First-principles data

In the lab, Sc2Se3 (Fddd) shows a band gap of 2.13 eV.
Q: What does vdW-DF-C09 give for scandium(III) selenide [No. 166]?
A: The calculated band gap is 1.11 eV.

Task: estimate the r2SCAN result for W2Te [No. 164].
Answer: density of states within about 0.2 eV of the Fermi level 0.808 states/eV per atom

Task: estimate the SevenNet-l3i5 (machine-learned potential) result for InAlPSb [P-4m2] (-3% uniaxial strain along [100]).
Answer: energy relative to the unstrained cell 5.226 meV/atom and uniaxial stress, positive in tension -1.999 GPa

Q: What does PBEsol give for GaAlS3 [Cm] (on the lattice of GaAlSe3)?
A: The calculated smallest direct gap is 0.366 eV.

Task: estimate the r2SCAN result for In3Al2As5 [No. 160] (-1% (0001) biaxial strain).
Answer: volume 25.8 Å³ per atom

Task: estimate the PBEsol result for Mg3ZnO4 [No. 156].
Answer: calculated smallest direct gap 2.000 eV

Task: estimate the PBEsol result for MnCoNiAl [P4mm] (+0.75% shear strain between [110] and [001]).
Answer: mean distance to the nearest neighbour 2.453 Å, shortest distance from Mn to its first shell of neighbours 2.439 Å and longest distance from Mn to its first shell of neighbours 2.887 Å

Task: estimate the GFN1-xTB (tight binding) result for CuAu-ordered Ga2PAs (-2% (001) biaxial strain).
Answer: energy relative to the unstrained cell 6.082 meV/atom and mean in-plane stress, positive in tension -2.137 GPa

In the lab, unstrained PdSe (P42/mbc) shows a volume of 19.50 Å³/atom (153 K, diffraction).
Q: What does PBEsol give for palladium(II) selenide [No. 84] (uniaxially strained by +1% along [100])?
A: The volume is 19.6 Å³ per atom.

Task: estimate the r2SCAN result for WTi3Si3Ge [No. 6] (+1.2% (001) biaxial strain).
Answer: density of states within about 0.2 eV of the Fermi level 0.497 states/eV per atom, energy relative to the unstrained cell 3.008 meV/atom and mean in-plane stress, positive in tension 2.381 GPa

Task: estimate the r2SCAN+D3(BJ) result for MgCd2ZnS4 [No. 156].
Answer: mean electron effective mass 0.20 electron masses

Task: estimate the WC result for cubic perovskite BTO (remark: doubtful).
Answer: hole mass (harmonic mean over directions) 1.182 m_e

Q: What does CHGNet 0.3.0 (machine-learned potential) give for ZrWO4 [No. 13] (remark: without LO-TO splitting)?
A: The highest zone-center phonon frequency is 747 cm⁻¹.

Task: estimate the PBEsol result for FeB-type TiSi [Pnma] (+2.4% uniaxial strain along [001]).
Answer: volume 14.7 Å³ per atom

Q: What does r2SCAN give for Sc5InN6 [No. 10] (uniaxially strained by +2% along [010])?
A: The lowest optical phonon at the zone centre (negative if imaginary) is 122.0 cm⁻¹.

Experiment gives Au (Fm-3m) a volume of 16.96 Å³/atom (diffraction).
Q: What does PET-OMat-S (machine-learned potential) give for Au [Fm-3m]?
A: The volume is 17.9 Å³ per atom.

Experimentally, unstrained TiO2 (P42/mnm) has a volume of 10.39 Å³/atom (300 K, diffraction).
Q: What does Buckingham (force field) give for titania-II [No. 60] (uniaxially strained by +1% along [001])?
A: The volume is 10.0 Å³ per atom.

Task: estimate the HSE06@PBE result for In4Ga2P3As3 [No. 8] (-0.5% (001) biaxial strain).
Answer: calculated smallest direct gap 0.999 eV

Task: estimate the MACE-MPA-0 (machine-learned potential) result for Pb2ZrHfO6 [No. 25].
Answer: formation energy -2.65 eV per atom

Q: What does revPBE give for AuGaAl [No. 216]?
A: The volume is 19.3 Å³ per atom.

Q: What does LDA give for alpha-mercurous molybdate (uniaxially strained by +2.4% along [001], zero transverse strain)?
A: The hole mass (harmonic mean over directions) is 0.545 m_e.

Task: estimate the PBEsol result for RbAlPBr [No. 9] (+1% (100) biaxial strain) (remark: doubtful).
Answer: hole mass (harmonic mean over directions) 2.094 m_e

Task: estimate the r2SCAN result for PbSi7C8 [No. 156] (external pressure of 10 GPa).
Answer: volume 10.7 Å³ per atom

In the lab, BaSe (Fm-3m) shows a bulk modulus of 41.5 GPa.
Task: estimate the PET-OMAD-S (machine-learned potential) result for rock-salt BaSe [Fm-3m].
Answer: bulk modulus 39 GPa